| crystal | symmetry | system | theory | remark | result | measured |
|---|---|---|---|---|---|---|
| GeAt2 | No. 186 | - | rev-vdW-DF2 | - | direction-averaged hole mass m_h (harmonic mean) 1.151 m_0 | - |
| CO2-III | No. 64 | at 4 gigapascals | rVV10 | - | electron effective mass 1.29 m_0 | - |
| Li2Ni3As | No. 166 | - | PBEsol+DMFT | - | maximum long-time d-shell magnetic moment in the paramagnetic phase 0.094 Bohr magnetons; largest instantaneous d-shell magnetic moment 0.950 Bohr magnetons; mass enhancement m*/m 1.452 | - |
| SrCaAgMg | P-1 | - | r2SCAN | - | mean atomic volume 31.7 Å3/atom | - |
| W3TaS6Te2 | No. 44 | - | rVV10 | - | mean atomic volume 21.0 Å3/atom | - |
| MgHgS2 | No. 156 | - | LDA | - | elastic tensor component C13 50.30 GPa; elastic tensor component C33 91.48 GPa; elastic tensor component C44 11.68 GPa; polycrystalline Poisson's ratio ν (Hill average) 0.401; longitudinal acoustic velocity (polycrystalline average) 4.012 km/s; polycrystalline transverse sound velocity 1.629 km/s | - |
| Be2Mg3Se2Te3 | R3m | - | HSE06 | - | calculated minimum direct band gap 2.260 eV | - |
| BaLaNO | No. 29 | - | MACE-MPA-0 (machine-learned potential) | doubtful: it relaxed to a cell whose proportions differ from the given one's by over 8%; without LO-TO splitting | highest Γ-point phonon frequency 471 1/cm | - |
| C14H8Se2 | P21/c | +1% biaxial strain in the (100) plane | r²SCAN+D3(BJ) | - | direction-averaged hole mass m_h (harmonic mean) 3.178 m_0 | - |
| CsCl-type BaO | No. 221 | - | revTPSS | - | mean atomic volume 18.0 Å3/atom | - |
| MnRhBi3 | No. 65 | - | PBEsol | doubtful: it relaxed to a cell whose proportions differ from the given one's by over 8% | magnetization M 0.74 μB/atom | - |
| VFe5S8 | No. 6 | at 10 gigapascals | r2SCAN | - | mean atomic volume 13.9 Å3/atom | - |
| CdSnP2 chalcopyrite | - | ε_biax = -1% in the (100) plane | r2SCAN | - | electron effective mass 0.07 m_0 | unstrained CdSnP2 (chalcopyrite, I-42d): electron mass = 0.036 m_e (300 K) |
| YGaO3 | No. 99 | using the BiGaO3 cell parameters | vdW-DF | - | electron effective mass 0.32 m_0 | - |
| In5BiSe9 | No. 8 | - | r²SCAN+D3(BJ) | - | average distance from the Se site to its first coordination shell 2.835 angstrom | - |
| LuNbSe4 | C2/c | +1% biaxial strain in the (001) plane, other dimensions held | HSE06 | - | calculated VBM–CBM gap 0.38 eV | - |
| CdB2O3F2 | No. 157 | - | r²SCAN+rVV10 | - | direction-averaged hole mass m_h (harmonic mean) 1.738 m_0 | - |
| ZrSnPtS6 | P3m1 | +1% biaxial strain in the (0001) plane, other dimensions held | HSE06+D3 | - | calculated minimum direct band gap 2.034 eV; elastic strain energy 2.463 meV atom⁻¹; mean in-plane stress (negative in compression) 1.894 GPa | - |
| Ti6PdSn | No. 143 | - | r2SCAN | - | mean atomic volume 16.9 Å3/atom | - |
| MnFeRhGe | F-43m | -2.4% biaxial strain in the (111) plane, other dimensions held | PBEsol | - | magnetization M 1.01 μB/atom | - |
| Fe3Ni | No. 65 | - | PBEsol | - | cell length a 2.853 angstrom; lattice parameter b 3.892 angstrom; c-axis lattice parameter 7.829 angstrom; mass density 8.641 g/cc; ⟨d_NN⟩ 2.409 angstrom | - |
| Ca2MgPt4Ge3 | P-4m2 | -2% biaxial strain in the (110) plane | PBEsol | doubtful | elastic strain energy -0.359 meV atom⁻¹ | - |
| thiourea (CH4N2S) | Pnma | - | PET-OMAD-S+D3(BJ) (machine-learned potential) | without LO-TO splitting | highest Γ-point phonon frequency 3366 1/cm | highest zone-centre phonon = 3377 cm⁻¹ (powder, FTIR transmission) |
| Ga2Al3P5 | Cm | -0.75% uniaxial strain along [100] | r2SCAN | - | optical transition energy (median) 5.123 eV; elastic strain energy 0.622 meV atom⁻¹; uniaxial stress (tension positive) -1.235 GPa | - |
| BaCdAsF | P4/nmm | -1.5% uniaxial strain along [001] | LDA | - | direction-averaged hole mass m_h (harmonic mean) 0.342 m_0; elastic strain energy 0.682 meV atom⁻¹; uniaxial stress (tension positive) -0.660 GPa | - |
| Sr2CaCoS6 | P21/c | - | r2SCAN | - | Debye temperature Θ_D from the average sound velocity 319.6 K | - |
| Pd2B | No. 140 | using the Co2B cell parameters | PBEsol | - | average DOS within approximately ±0.4 eV of the Fermi level 0.318 states/eV per atom; isotropic shear modulus μ (Hill approximation) 197.9 GPa; Young's modulus E in the Hill approximation 554.3 GPa; elastic tensor component C11 1194 GPa; elastic tensor component C12 861.0 GPa; elastic tensor component C13 753.3 GPa | - |
| LiLaO2 | No. 129 | - | HSE06 | - | calculated minimum direct band gap 2.798 eV | - |
| V4Si2CN | No. 164 | - | HSE06 | - | average DOS within approximately ±0.2 eV of the Fermi level 0.433 states/eV per atom; isotropic shear modulus μ (Hill approximation) 111.1 GPa; Young's modulus E in the Hill approximation 288.3 GPa; elastic tensor component C11 316.1 GPa; elastic tensor component C12 166.2 GPa; elastic tensor component C13 204.0 GPa | - |
| Hf2NiSi2 | C2/m | -2.4% biaxial strain in the (001) plane | PET-OMat-S (machine-learned potential) | - | mean atomic volume 15.2 Å3/atom | - |
| BaAg2HfTeS2Se | No. 1 | - | PBEsol | - | mean atomic volume 26.7 Å3/atom | - |
| InGa5Te3Se3 | No. 8 | ε_biax = -0.5% in the (001) plane | r²SCAN+D3(BJ) | - | direction-averaged hole mass m_h (harmonic mean) 0.409 m_0; elastic strain energy 0.376 meV atom⁻¹; mean in-plane stress (negative in compression) -0.329 GPa | - |